{"compound": "Sn4TiS4Se6", "space_group": "P3m1, #156", "system": "(0001)-plane biaxial strain: +0.75%", "method": "rVV10", "cell volume per atom [Å³/atom]": 25.1}
{"compound": "rhombohedral BiFeO3", "space_group": "R3c", "system": "-0.5% uniaxial strain along [0001]", "method": "HSE06", "cell volume per atom [Å³/atom]": 12.5, "experiment": "unstrained BiFeO3 (R3c): volume = 12.48 Å³/atom (diffraction)"}
{"compound": "TiGeSi", "space_group": "P4/mmm", "method": "PET-OMat-S (machine-learned potential)", "cell volume per atom [Å³/atom]": 15.4}
{"compound": "ZnAl4As4Se", "space_group": "R3m", "method": "PBEsol", "cell volume per atom [Å³/atom]": 22.8}
{"compound": "ordered In2.5Ga0.5S4", "space_group": "I-4, #82", "system": "at 6 GPa", "method": "HISS", "cell volume per atom [Å³/atom]": 19.5}
{"compound": "CdHgZn3S3Te2", "space_group": "Cm, #8", "method": "PBEsol", "cell volume per atom [Å³/atom]": 24.5}
{"compound": "CuNiSn", "space_group": "P4_2/mmc, #131", "method": "PET-OMat-S (machine-learned potential)", "cell volume per atom [Å³/atom]": 16.6}
{"compound": "Y2PtAl3", "space_group": "R-3m, #166", "method": "LDA", "cell volume per atom [Å³/atom]": 18.4}
{"compound": "SrAl2Se4", "space_group": "I422", "method": "PET-OMat-S+D3(BJ) (machine-learned potential)", "cell volume per atom [Å³/atom]": 26.0}
{"compound": "Nb4Ru", "space_group": "R-3m, #166", "method": "LDA", "cell volume per atom [Å³/atom]": 16.1}
{"compound": "ZnCdSn2P3As", "space_group": "P1, #1", "system": "(001)-plane biaxial strain: +2%", "method": "r²SCAN", "cell volume per atom [Å³/atom]": 25.1}
{"compound": "Rb4Pt2S2TeSe", "space_group": "Cm, #8", "method": "PET-OMAD-S (machine-learned potential)", "cell volume per atom [Å³/atom]": 28.6}
{"compound": "CuAl3P2Se2", "space_group": "P-4m2", "system": "+2% biaxial strain in the (001) plane", "method": "PET-OMat-S+D3(BJ) (machine-learned potential)", "cell volume per atom [Å³/atom]": 21.1}
{"compound": "NbIr3", "space_group": "Pm-3m", "system": "+2% uniaxial strain along [111]", "method": "PBEsol", "cell volume per atom [Å³/atom]": 14.8, "experiment": "unstrained NbIr3 (Pm-3m): volume = 14.72 Å³/atom (diffraction)"}
{"compound": "Ba2Cu3AgO4", "space_group": "C2/m, #12", "system": "at 4.5 GPa", "method": "r2SCAN+rVV10", "cell volume per atom [Å³/atom]": 15.8}
{"compound": "BeInAlS4", "space_group": "I-4, #82", "method": "r2SCAN+rVV10", "cell volume per atom [Å³/atom]": 20.7}
{"compound": "WSTe", "space_group": "F-43m, #216", "method": "HSE12", "cell volume per atom [Å³/atom]": 22.2}
{"compound": "Pd4PtAg4", "space_group": "I4/mmm, #139", "system": "uniaxial strain ∥ [001]: -1%", "method": "EAM (force field)", "cell volume per atom [Å³/atom]": 15.5}
{"compound": "SrMg2As2O8", "space_group": "R-3", "method": "MACE-MPA-0 (machine-learned potential)", "cell volume per atom [Å³/atom]": 12.6}
{"compound": "RbK2LaBr6", "space_group": "R3, #146", "system": "(0001)-plane biaxial strain: +0.5%", "method": "WC", "cell volume per atom [Å³/atom]": 40.2}
{"compound": "SrPbSSe", "space_group": "P4/mmm, #123", "method": "r²SCAN", "cell volume per atom [Å³/atom]": 28.7}
{"compound": "LiPdH", "space_group": "P4/mmm, #123", "method": "HSE06", "cell volume per atom [Å³/atom]": 10.1}
{"compound": "NbCo2Cu", "space_group": "Fm-3m, #225", "method": "PET-OMAD-S (machine-learned potential)", "cell volume per atom [Å³/atom]": 12.1}
{"compound": "YNi4Ga", "space_group": "Cmmm, #65", "method": "HSE06", "cell volume per atom [Å³/atom]": 13.9}
{"compound": "Cd2SPo", "space_group": "I-42d, #122", "method": "vdW-DF2", "cell volume per atom [Å³/atom]": 34.9}
{"compound": "K2PtTe2", "space_group": "Immm, #71", "method": "PBEsol", "cell volume per atom [Å³/atom]": 31.6}
{"compound": "AgAuBr2Cl2", "space_group": "P-1", "method": "PET-MAD-S 1.6+D3(BJ) (machine-learned potential)", "cell volume per atom [Å³/atom]": 25.9}
{"compound": "CsKCd2SPo2", "space_group": "Cm, #8", "method": "PBEsol", "cell volume per atom [Å³/atom]": 36.0}
{"compound": "V7Ge", "space_group": "Pm-3, #200", "method": "PBEsol", "cell volume per atom [Å³/atom]": 13.0}
{"compound": "InAl3N4", "space_group": "Pmm2", "method": "PBEsol", "cell volume per atom [Å³/atom]": 11.6}
{"compound": "Mg3Zn5S7Se", "space_group": "P3m1, #156", "method": "r²SCAN", "cell volume per atom [Å³/atom]": 21.1}
{"compound": "InGa2As3", "space_group": "C2/m", "method": "PBEsol", "cell volume per atom [Å³/atom]": 24.7}